r²SCAN gives trigonal Ir1 Ni2 Ru7 (space group P3m1, no. 156) a formation energy of 0.07 eV atom⁻¹.

As measured, In1 Ni3 (P63/mmc) has a formation enthalpy of -46.93 kJ/mol (298.15 K, experimental value quoted from Schmid). OFR2 predicts that tetragonal In1 Ni3 (space group I4/mmm, no. 139) has a formation energy of -0.06 eV atom⁻¹.

SCAN gives NiAuAl4 (space group P3m1) (remark: doubtful: it includes the strain energy of another functional's geometry) a formation energy of -0.28 eV atom⁻¹.

SevenNet-0 (machine-learned potential) predicts that hexagonal As3 La5 (space group P63/mcm, no. 193) (remark: doubtful: it relaxed to a cell whose proportions differ from the given one's by over 8%) has a formation energy of -1.11 eV atom⁻¹.

HSE predicts that trigonal Al4 Cu5 Pt1 (space group P3m1, no. 156) has a formation energy of -0.07 eV atom⁻¹.

MS-B86bl predicts that tetragonal C1 Ca1 Co1 (space group P4/nmm, no. 129) (remark: doubtful: it includes the strain energy of another functional's geometry) has a formation energy of -0.05 eV atom⁻¹.

r²SCAN predicts that Au2AgPd2Zn2 (space group C2/m) has a formation energy of -0.28 eV atom⁻¹.

RPA@r2SCAN predicts that Mo4Ir (space group I4/m) has a formation energy of 0.06 eV atom⁻¹.

GGA-PBEsol predicts that triclinic Cu13 Pd2 (space group P-1, no. 2) has a formation energy of -0.04 eV atom⁻¹.

GGA-PBEsol gives cubic Ge1 Mo2 Si1 V12 (space group Fm-3, no. 202) a formation energy of -0.22 eV atom⁻¹.

PET-OMat-S (machine-learned potential) gives Ta2NbWSe8 (space group Pmm2) (remark: doubtful: it includes the strain energy of another functional's geometry) a formation energy of -0.74 eV atom⁻¹.

DFT-LDA gives tetragonal Au2 Nb2 Ta1 (space group I4/mmm, no. 139) (remark: doubtful: it includes the strain energy of another functional's geometry) a formation energy of -0.18 eV atom⁻¹.

r²SCAN gives tetragonal B1 Rh4 Sc2 Zn2 (space group I4/mmm, no. 139) a formation energy of -0.78 eV atom⁻¹.

PET-OMat-S (machine-learned potential) gives orthorhombic Co1 Ir1 Zr1 (space group Imma, no. 74) a formation energy of -0.59 eV atom⁻¹.

rev-vdW-DF2 gives monoclinic Ca1 Pd2 Si2 Sn4 Sr1 (space group C2, no. 5) (remark: doubtful: it includes the strain energy of another functional's geometry) a formation energy of -0.36 eV atom⁻¹.

BEEF-vdW gives TiNbO4 (space group C2/m) (remark: doubtful: it includes the strain energy of another functional's geometry) a formation energy of -2.82 eV atom⁻¹.